{"compound": "tetragonal iron trigallide", "space_group": "P4_2/mnm, No. 136", "method": "BLYP", "lattice constant a [Å]": 6.370, "unit-cell edge length c [Å]": 6.761, "measured": "a = 6.265, c = 6.559 Å (295 K, X-ray powder diffraction)"}
{"compound": "m-lanthanum orthoniobate", "method": "HSEsol", "remark": "of the electrons alone, at long wavelengths", "refraction index": 2.07, "refractive index anisotropy (Δn)": 0.100, "measured": "refractive index = 2.187 (fergusonite, single crystal, greatest principal value)"}
{"compound": "low-temperature germanium(IV) sulfide", "space_group": "Fdd2, No. 43", "method": "BEEF-vdW", "volume [Å3/atom]": 27.9, "measured": "volume = 24.82 Å³/atom (diffraction)"}
{"compound": "2H-tungsten(IV) selenide", "method": "rev-vdW-DF2", "volume [Å3/atom]": 20.6, "measured": "volume = 20.26 Å³/atom (diffraction)"}
{"compound": "hexagonal chromium disilicide", "method": "HSE06", "volume [Å3/atom]": 11.4, "measured": "volume = 12.02 Å³/atom (diffraction)"}
{"compound": "Heusler Ni2TiSn", "method": "r²SCAN", "volume [Å3/atom]": 14.0, "measured": "volume = 14.11 Å³/atom (diffraction)"}
{"compound": "zincblende aluminium arsenide", "method": "HSEsol", "volume [Å3/atom]": 22.6, "measured": "volume = 22.67 Å³/atom (diffraction)"}
{"compound": "tetragonal ZrAu2", "space_group": "I4/mmm, No. 139", "method": "r2SCAN+D3", "volume [Å3/atom]": 18.5}
{"compound": "monoclinic erbium(III) chloride", "space_group": "C2/m, No. 12", "method": "PET-OMat (a learned potential that was trained on PBE), at its own relaxed structure and not DFT's", "heat of formation [eV atom⁻¹]": -2.29, "measured": "formation enthalpy = -231.8 kcal/mol (298 K, solution calorimetry)"}
{"compound": "orthorhombic Ba3Er2P4S16", "space_group": "Pbcn, No. 60", "method": "optB88-vdW", "lattice constant a [Å]": 19.113, "b-axis length [Å]": 10.257, "unit-cell edge length c [Å]": 12.614, "measured": "a = 19.078, b = 10.241, c = 12.568 Å (293 K, diffraction, on the paper's own axes)"}
{"compound": "orthorhombic sodium ferrite", "space_group": "Pna2_1, No. 33", "method": "PBEsol", "volume [Å3/atom]": 13.3, "measured": "volume = 13.60 Å³/atom (diffraction)"}
{"compound": "α-caesium chloride", "space_group": "Pm-3m, No. 221", "method": "optB88-vdW", "heat of formation [eV atom⁻¹]": -2.26, "measured": "formation enthalpy = -433 kJ/mol, or -2.244 eV/atom (CsCl type, 298 K)"}
{"compound": "ceria (cerium(IV) oxide)", "method": "AM05", "remark": "without LO-TO splitting", "highest Γ-point phonon frequency [cm-1]": 429, "measured": "highest zone-centre phonon = 465 cm⁻¹ (fluorite)"}
{"compound": "monoclinic gallium(III) chloride", "space_group": "C2/m, No. 12", "method": "rev-vdW-DF2", "calculated minimum vertical gap between the valence and conduction bands [eV]": 3.86}
{"compound": "orthorhombic calcium metagermanate perovskite", "method": "AM05", "elastic modulus C33 [GPa]": 313, "elastic modulus C44 [GPa]": 118, "elastic modulus C66 [GPa]": 137}
{"compound": "hexagonal Ti2GaN", "space_group": "P6_3/mmc, No. 194", "method": "MS2", "volume [Å3/atom]": 12.8}